Crystal & Symmetry & observed & Functional & Remark & Result \\
\hline
orthorhombic ReO$_{2}$ & - & formation enthalpy = -449 kJ/mol (orthorhombic, 298 K) & PBE & - & formation energy -1.46 eV per atom \\
hexagonal TiSe & P6$_{3}$/mmc, No. 194 & - & PBEsol & - & ρ 6.39 g/cm^3; density of states at the Fermi energy 0.63 per eV per atom \\
triclinic FeNa$_{2}$O$_{3}$ & P-1, No. 2 & - & r2SCAN+U & - & magnetic moment 0.00 Bohr magnetons per atom \\
perovskite NiKF$_{3}$ & - & band gap = 6.2 eV (cubic perovskite, approximate value) & HSE06 & - & calculated VBM–CBM gap 6.21 eV \\
Ac2AlTiO6 & R-3 & - & r2SCAN+U & the magnetic order is undecided & magnetic moment 0.10 Bohr magnetons per atom \\
L12 Ir$_{3}$Ti & - & volume = 14.36 Å³/atom (diffraction) & r²SCAN & - & atomic volume 14.3 Å³/atom \\
RbNiI3 & P63/mmc & - & r2SCAN+rVV10 & - & energy difference ΔE = E(AFM) − E(FM) with both states in the same structure -26.2 meV per magnetic atom; Δ(E$_{AFM}$ − E$_{FM}$) per +1% volumetric strain 2.01 meV per magnetic atom; relative volume excess of the ferromagnetic state over the antiparallel spin state 0.98 %; moment magnitude with parallel spin alignment relative to that with antiparallel alignment 1.01; relative decrease in the AFM stabilization energy for a 1% volume expansion 7.7 %; energy of the ferromagnetic state relative to the antiferromagnetic state at the same geometry 26 meV per magnetic atom \\
tetragonal InCu$_{2}$Ti$_{2}$ & I4/mmm, No. 139 & - & r²SCAN & - & maximum local moment m$_{max}$ 0.73 μB; saturation magnetization 0.00 T; absolute value of the spin polarization at E$_{F}$ 0.0 %; energy change from FM to the most stable non-FM ordering -24 meV per magnetic atom \\
tetragonal GaO$_{2}$H & I4$_{1}$md, No. 109 & GaO2H (Pnma): volume = 8.22 Å³/atom (293 K, diffraction) & r²SCAN & - & atomic volume 9.3 Å³/atom \\
mitrofanovite Pt3Te4 & R-3m & volume = 23.21 Å³/atom (diffraction) & r2SCAN+rVV10 & - & atomic volume 23.7 Å³/atom \\
rhombohedral RuLiO$_{3}$ & R3c, No. 161 & - & r²SCAN & - & maximum local moment m$_{max}$ 1.27 μB; saturation magnetization 0.00 T \\
rhombohedral AlGaLa$_{2}$O$_{6}$ & R-3, No. 148 & - & r²SCAN & - & atomic volume 11.3 Å³/atom \\
cubic Sn$_{3}$Ni$_{8}$Mn$_{3}$Mg$_{2}$ & Pm-3m, No. 221 & - & r²SCAN & - & maximum local moment m$_{max}$ 3.77 μB; saturation magnetization 0.73 T; absolute value of the spin polarization at E$_{F}$ 37 %; energy change from FM to the most stable non-FM ordering 29 meV per magnetic atom \\
cubic HgF$_{2}$ & - & formation enthalpy = -422.6 kJ/mol (cubic, 298 K) & r²SCAN & - & formation energy -1.61 eV per atom \\
triclinic LaO$_{3}$H$_{3}$ & P1, No. 1 & - & r2SCAN+D4 & - & atomic volume 10.3 Å³/atom \\
defect chalcopyrite Ga$_{2}$ZnSe$_{4}$ & - & band gap = 2.2 eV (defect chalcopyrite, 298 K, approximate) & an optimally tuned hybrid with spin-orbit coupling & - & calculated VBM–CBM gap 2.90 eV \\